{"formula": "rock-salt ZrO", "sg": "Fm-3m", "xc": "HSE06 hybrid DFT", "cell volume per atom [Å3/atom]": 11.7, "observed": "volume = 12.33 Å³/atom (diffraction)"}